First-principles data

TiVSi₄ (titanium vanadium silicide) (Amm2) (+1.2% (010) biaxial strain) was studied in PET-OMat-S (machine-learned potential), where its average volume per atom equals 13.9 Å³ per atom.
intermetallic CoNiAl₂ (P2₁) (-3% uniaxial deformation along [100]) was studied in PET-OMat-S (machine-learned potential), where its average volume per atom equals 12.0 Å³ per atom.
Within rev-vdW-DF2, PbNiCl₄ (lead nickel chloride) (C2/m) (-3% (100) biaxial strain) is found to have an average volume per atom of 23.4 Å³ per atom.
C15 ZrZn₂ was studied in PBEsol, where its average volume per atom equals 16.1 Å³ per atom. In experiments on it, the volume is 16.86 Å³/atom (diffraction).
Within EAM (force field), platinum dialuminide (I4/mmm) (-1% (001) biaxial strain) is found to have an average volume per atom of 15.6 Å³ per atom. As measured, unstrained PtAl2 (Fm-3m) has a volume of 17.20 Å³/atom (diffraction).
Mg₆CdZnSe₈ (magnesium cadmium zinc selenide) (Cmmm) was studied in revPBE+D3, where its average volume per atom equals 21.1 Å³ per atom.
Within PBEsol, HCrO2 (Pm) is found to have an average volume per atom of 8.3 Å³ per atom. Experiment gives HCrO2 (Pmn21) a volume of 7.82 Å³/atom (diffraction).
AlBSb₂ (R3m) (at 3 GPa) was studied in PET-OMat-S (machine-learned potential), where its average volume per atom equals 23.1 Å³ per atom.
PrTiO₂S (P4/mmm) was studied in PBE (remark: not the ground state), where its average volume per atom equals 15.2 Å³ per atom.
Within PBEsol, SnGeSi₂O₈ (Pmmm) (+2.4% uniaxial deformation along [010]) is found to have an average volume per atom of 9.6 Å³ per atom.
CsPbBr2Cl (P4/mmm) was studied in PET-MAD-S 1.6 (machine-learned potential), where its average volume per atom equals 40.1 Å³ per atom.
Within LDA, AlInN₂ (aluminum indium nitride) (R-3m) (+1.5% uniaxial deformation along [0001]) is found to have an average volume per atom of 10.3 Å³ per atom.
Within PBEsol, CO2 (P42/mnm) (at 4 GPa) is found to have an average volume per atom of 8.1 Å³ per atom. As measured, CO2 (Pa-3) at ambient pressure has a volume of 14.82 Å³/atom (150 K, diffraction).
chromic fluoride (R-3c) was studied in PET-OMat-S (machine-learned potential), where its average volume per atom equals 12.8 Å³ per atom.
Hf₂P₃I₃ (Pm) (+1.6% (001) biaxial strain) was studied in PBE+D3(BJ), where its average volume per atom equals 25.4 Å³ per atom.
intermetallic Fe₄PtNi₃ (C2/m) was studied in EAM (force field), where its average volume per atom equals 11.4 Å³ per atom.
Sn₂SSe (R-3m) (-1.5% (11-20) biaxial strain) was studied in PBEsol, where its average volume per atom equals 24.5 Å³ per atom.
Within GFN1-xTB (tight binding), hexagonal gallium mononitride (at 16 GPa) is found to have an average volume per atom of 11.5 Å³ per atom. Experimentally, GaN (P63mc) at ambient pressure has a volume of 11.52 Å³/atom (diffraction).
Sn₄GeS₃Te₂ (R3m) (-1% (0001) biaxial strain) was studied in PBE, where its average volume per atom equals 27.0 Å³ per atom.
intermetallic AgCu (P4/mmm) was studied in r2SCAN, where its average volume per atom equals 14.4 Å³ per atom.
Within PET-OMAD-S (machine-learned potential), Ti8Si7Ge (P2/m) (+1.2% uniaxial strain along [100]) (remark: doubtful) is found to have an average volume per atom of 14.3 Å³ per atom.
CdZnS₂ (cadmium zinc sulfide) (P3m1) (+3% (10-10) biaxial strain) was studied in Stillinger-Weber (force field), where its average volume per atom equals 23.0 Å³ per atom.
Within PBE, CsSbF6 (R-3) is found to have an average volume per atom of 20.4 Å³ per atom. Measurements on it find a volume of 18.62 Å³/atom (diffraction).
Ga3N2As (P3m1) (+1% biaxial strain in the (0001) plane) was studied in PET-OMat-S (machine-learned potential), where its average volume per atom equals 15.4 Å³ per atom.
intermetallic MoRu (P-6m2) was studied in PBEsol, where its average volume per atom equals 14.3 Å³ per atom.
Within PBE+D3(BJ), CdSn₃Cu₂O₆ (cadmium tin copper oxide) (P4mm) is found to have an average volume per atom of 14.8 Å³ per atom.
B1 rubidium chloride (at 3 GPa) was studied in PBE, where its average volume per atom equals 32.7 Å³ per atom. Experiment gives RbCl (Fm-3m) at ambient pressure a volume of 35.60 Å³/atom (diffraction).
TaSi₄C₅ (Imm2) was studied in GFN1-xTB (tight binding), where its average volume per atom equals 11.8 Å³ per atom.
SiGe (Cc) was studied in PBEsol, where its average volume per atom equals 21.4 Å³ per atom.
intermetallic Zr₆CoAl₂ (P-62m) (+3% uniaxial deformation along [11-20]) was studied in PBEsol, where its average volume per atom equals 19.7 Å³ per atom.
Tl₂WCl₆ (thallium tungsten chloride) (Fm-3m) was studied in r2SCAN, where its average volume per atom equals 26.5 Å³ per atom.
Mn₆AgGe₄ (manganese silver germanide) (R-3m) was studied in PBE, where its average volume per atom equals 14.1 Å³ per atom.